Crystal  Symmetry  Case  Theory  Remark  Result  measured
Mg3Pd4Hg2  P-3m1  -  r2SCAN-L  -  calculated Eg 0.00 eV  -
PICl6  P-421m  at 2 GPa  SevenNet-l3i5+D3(BJ) (machine-learned potential)  -  cell volume per atom 26.4 Å³ per atom  -
Pb3Mg2Se5  R-3m  on the lattice of Pb3Cd2Se5  DFT-HSE06  -  calculated lowest direct bandgap 1.104 eV  -
UIr2Si2  P4/nmm  -  DFT-r2SCAN  not the ground state; doubtful: the cell isn't fully relaxed  cell volume per atom 16.8 Å³ per atom  volume = 16.25 Å³/atom (diffraction)
Ni5GeSi  P4/mmm  -  TM  -  heat of formation -0.40 eV per atom  -
YTiH6  Fm-3m  -  PBEsol+DMFT  -  largest paramagnetic-state d-shell local moment at long times 1.009 μ_B; largest instantaneous d-shell moment m_inst 1.495 μ_B  -
La4HfZrO10  Amm2  -  DFT-r2SCAN  -  strong-absorption onset (α = 10 μm⁻¹) 5.236 eV; R(589 nm) 11.34 %; index of refraction at 589 nm 2.016; k (589 nm) 0.000; index of refraction at 193 nm 2.491; k (193 nm) 1.065  -
Al2Hf2O7  C2/m  -  v2-sregTM  -  directional harmonic mean hole mass ⟨1/mh*⟩⁻¹ 1.668 m0  -
Fe2WMoS8  Imm2  -  OFR2  -  density of electronic states g(E) within roughly 0.4 eV on either side of the Fermi level 0.275 states/eV per atom; spin polarization near the Fermi level -17.81 %; largest on-site spin moment 1.449 μ_B  -
MnNiSe2O8  P-3m1  -  HSE12s  not the ground state  bulk elastic modulus 95 GPa  -
Nb10Mo  C2/m  -  HSEsol  -  density of electronic states g(E) within roughly 0.4 eV on either side of the Fermi level 0.984 states/eV per atom  -
TaCr2C2  R-3m  -  MACE-MPA-0 (machine-learned potential)  -  heat of formation -0.26 eV per atom  -